According to r²SCAN50, MoTlOCl4 (space group C2) has a net spin moment of 0.14 μB per atom.
At the BEEF-vdW level, the Co-Cu-Al compound CoCuAl2 (space group P4/mmm) (at the lattice parameters of RuCuAl2) shows a net spin moment of 0.17 μB per atom.
At the HISS level, Ti2Br5Cl (space group Amm2) (on the lattice of Zr2Br5Cl) shows a net spin moment of 0.25 μB per atom.
According to DFT-PBEsol, NiGaSi2O6 (space group R3) (R3 order with 23% unlike pairs) (remark: doubtful: the cell isn't fully relaxed) has a net spin moment of 0.15 μB per atom.
According to DFT-r2SCAN, the Cu-Co-In compound Cu2Co3In3 (space group P-62m) has a net spin moment of 0.59 μB per atom.
According to DFT-r2SCAN, Mn3STe2 (space group P3m1) (at the lattice parameters of Zn3STe2) has a net spin moment of 2.47 μB per atom.
According to mBEEF, the Rh-Co-Ni compound Rh3Co4Ni (space group Pmm2) has a net spin moment of 1.30 μB per atom.
According to TASK, CuMnO2 (copper manganese oxide) (space group P-1) has a net spin moment of 0.00 μB per atom.
In experiments on unstrained ZrFe2 (C15, Fd-3m), the saturation moment per atom is 1.07 μB. According to AM05, C15 ZrFe2 (ε_biax = -1% in the (001) plane) has a net spin moment of 0.97 μB per atom.
According to DFT (LDA), MnCr2SiSe6 (space group R3) has a net spin moment of 1.09 μB per atom.
When unstrained TiCo2Sn (L2_1 Heusler, Fm-3m) is measured, the saturation moment per atom is 0.5 μB. At the PBEsol+SOC level, TiCo2Sn (space group P4/mmm) (+1% biaxial strain in the (001) plane) shows a net spin moment of 0.41 μB per atom.
In experiments on unstrained Fe (phase not stated), the saturation moment per atom is 2.22 μB (bulk crystalline). According to DFT-r2SCAN, Fe (space group Fm-3m) (+1.5% uniaxial strain along [111], other dimensions held) (remark: doubtful) has a net spin moment of 2.86 μB per atom.
Experiment gives FeRh2Ge (phase not stated) a saturation moment per atom of 0.547 μB (77 K, in 3 kOe). According to DFT-PBEsol, FeRh2Ge (iron rhodium germanide) (space group I4/mmm) (two-up, one-down spin sequence) has a net spin moment of 0.31 μB per atom.
According to MS-B86bl, In2PbFeCl6 (indium lead iron chloride) (space group R-3) (under uniaxial strain of -1.6% in the [11-20] direction) has a net spin moment of 0.40 μB per atom.
At the BEEF-vdW level, the Ni-Pt-Ag compound Ni3PtAg5 (space group Imm2) (AFM, alternating (100) planes) (remark: doubtful: a label or description may not fit the structure that was computed) shows a net spin moment of 0.00 μB per atom.
According to DFT-HSE06, triiron boride (space group Pnma) has a net spin moment of 1.97 μB per atom.
According to DFT-PBEsol, MgMnO3 (magnesium manganese oxide) (space group Cmcm) (remark: not the ground state) has a net spin moment of 0.60 μB per atom.
According to TPSS, RuAg2Cu3 (space group P3m1) has a net spin moment of 0.13 μB per atom.
At the DFT-HSE06 level, the Ta-W-Ir-Co compound TaWIr3Co3 (space group Amm2) shows a net spin moment of 0.40 μB per atom.
At the DFT-PBEsol level, the Co-Sn compound Co8Sn (space group I4/mmm) (AFM, alternating (001) planes) shows a net spin moment of 0.00 μB per atom.
According to mBEEF, TaMnRh6 (space group P4/mmm) has a net spin moment of 0.44 μB per atom.
At the DFT-HSE06 level, RhCo3Ni (space group Imm2) shows a net spin moment of 0.00 μB per atom.
At the DFT-HSE06 level, lutetium nickelate (space group Pnma) ([010]–[100] shear strain: +6.75%) shows a net spin moment of 0.20 μB per atom.
As measured, UAuSb2 (P4/nmm) has a saturation moment per atom of 0.2 μB (1.9 K, spontaneous magnetization). At the DFT-HSE06 level, UAuSb2 (uranium gold antimonide) (space group P4/nmm) shows a net spin moment of 0.00 μB per atom.
According to B3PW91, CaFeOTe (space group P2_1/m) (ε_biax = -1% in the (001) plane) has a net spin moment of 0.00 μB per atom.
According to DFT-r2SCAN, ordered Ni2Sn0.5Si0.5O4 (space group F-43m) (↑↑↓↓) has a net spin moment of 0.00 μB per atom.
At the DFT-r2SCAN level, the Ta-Co-Pt-Al compound TaCoPt2Al4 (space group P4/mmm) (at the lattice parameters of TaCoNi2Al4) shows a net spin moment of 0.11 μB per atom.
At the DFT-HSE06 level, Nb2MnFeIr2Al2 (space group P-4m2) (ε_biax = +0.75% in the (001) plane) shows a net spin moment of 0.13 μB per atom.
At the GAM level, Nb2Fe3Co (space group P63/mmc) (at 12 GPa) shows a net spin moment of 1.40 μB per atom.
According to PBEsol+SOC, InNiGaF6 (space group P312) has a net spin moment of 0.22 μB per atom.
According to r²SCAN+D3(BJ)-ATM, Nb2SnVS8 (niobium tin vanadium sulfide) (space group Pmm2) (remark: doubtful) has a net spin moment of 0.21 μB per atom.
At the LDA+U level, BaVI4 (barium vanadium iodide) (space group P2/m) (120° spin-spiral state) shows a net spin moment of 0.00 μB per atom.